DFT results

compound, space group, theory, remark, E_f [eV atom⁻¹], experiment
PtTe (platinum telluride), P63/mmc, PET-OMat-S (machine-learned potential), -, -0.22, -
Ge2SbGaS5, P3m1, DFT-LDA, doubtful: it includes the strain energy of another functional's geometry, -0.42, -
Li5NiF8 (lithium nickel fluoride), C2/m, PBE+U, -, -2.85, -
GeTaCSn, P3m1, MACE-MPA-0 (machine-learned potential), doubtful: it includes the strain energy of another functional's geometry, 0.55, -
HfTi3O8, Imm2, DFT (PBEsol), doubtful: it includes the strain energy of another functional's geometry, -3.17, -
tetradymite-type Bi2SeTe2, -, r2SCAN meta-GGA, doubtful: it includes the strain energy of another functional's geometry, -0.34, "formation enthalpy -102 kJ/mol (at 298 K, by electromotive force measurements)"
Pb2HfTiO6 (lead hafnium titanium oxide), Amm2, DFT (PBEsol), -, -2.46, -
Ga2AlN3 (gallium aluminum nitride), P63mc, DFT (PBE), doubtful: it includes the strain energy of another functional's geometry, -0.79, -
NbSi5C6, P3m1, DFT (PBE), doubtful: it includes the strain energy of another functional's geometry, -0.09, -
K4CuP2 (potassium copper phosphide), R-3m, DFT (PBEsol), -, -0.25, -
LiSbS2, P4/mmm, MACE-MPA-0 (machine-learned potential), -, -0.63, -
Ga2Ru, P4/mmm, DFT-LDA, -, -0.28, "Ga2Ru (Fddd): formation enthalpy -123 kJ/mol (powder, high-temperature direct synthesis calorimetry)"